DFT results

KSCl5 in P1, No. 1 by r²SCAN → ρ_calc 2.05 g/cc, cohesive energy 2.25 eV/atom
Pb2HfO4 in Fmm2 by LDA → computed VBM–CBM gap 2.01 eV
Li7PS2 in P3m1, No. 156 by PBE → enthalpy of formation -1.06 eV/atom
CrB-type SrGe in Cmcm, No. 63 by r²SCAN → cell volume per atom 28.8 Å3/atom [measured: volume = 28.46 Å³/atom (diffraction)]
Ca3GaN3 in Imm2, No. 44 by r2SCAN, for one domain at 0 K → abs(d33) 1.8 pC/N
K3Au3Sb2 in R-3m, No. 166 by HSE06 → computed VBM–CBM gap 1.39 eV
NaBaBN2 in P4/nmm, No. 129 by r²SCAN → cell volume per atom 17.5 Å3/atom
Pd3PbBi in P-6m2, No. 187 by r2SCAN+rVV10 → enthalpy of formation -0.22 eV/atom
LuCuSn in P63mc, No. 186 by PBEsol → computed VBM–CBM gap 0.00 eV
Ru3B4 in P63/mmc, No. 194 by r²SCAN → magnetization M 0.00 μB per atom
Hf3Zr3RuBi2 in P-62m, No. 189 by r²SCAN → ρ_calc 11.03 g/cc, E_compound − E_competing phases 24 meV per atom, cohesive energy 5.65 eV/atom, density of states at the Fermi level 0.91 per eV per atom
PdIn4 in Im-3m, No. 229 by r2SCAN, from the optical spectrum → intraband plasma frequency 7.95 eV
Cs2KLaF6 in Fm-3m, No. 225 by r²SCAN → cell volume per atom 22.9 Å3/atom
CaHo3Ni4B16 in P4/nmm by r²SCAN → cell volume per atom 9.9 Å3/atom
Ni3InAs in P-6m2 by r²SCAN → cell volume per atom 14.1 Å3/atom
KNa5Te2F2 in P4/mmm, No. 123 by r²SCAN → magnetization M 0.00 μB per atom